Calculated properties

formula & symmetry & functional & remark & result & lab value \\
\hline
SiPN3 & Pmn21 & DFT-r2SCAN & - & modulus of elasticity in shear 117 GPa; modulus of elasticity in tension 279 GPa & - \\
NaTlS3 & Cm & G0W0 with the Wannier-Mott model (from r²SCAN) & with the binding by the Wannier-Mott model & lowest G₀W₀-BSE excitation energy at Q = 0 2.41 eV & - \\
NdBa$_{2}$SbO$_{6}$ & R$\bar{3}$, rhombohedral & r²SCAN+rVV10 & - & volume per atom 15.7 Å³ per atom & NdBa2SbO6 (Fm-3m): volume 15.59 Å³/atom (diffraction) \\
Co4Zn & I4/m & DFT-r2SCAN & - & K$_{0}$ 187 GPa & - \\
La2ThS5 & Pnma & DFT-r2SCAN & - & volume per atom 24.4 Å³ per atom & - \\
Sn$_{3}$Pd$_{2}$La$_{3}$ & Cmcm, orthorhombic & DFT-r2SCAN & - & ΔH$_{f}$ -0.96 eV atom⁻¹ & - \\
BiHf$_{2}$ & C2/m, monoclinic & r²SCAN+rVV10 & - & modulus of elasticity in shear 56 GPa; modulus of elasticity in tension 143 GPa & - \\
MoNbSr$_{2}$O$_{6}$ & C2/m, monoclinic & r²SCAN+rVV10 & - & volume per atom 12.9 Å³ per atom & - \\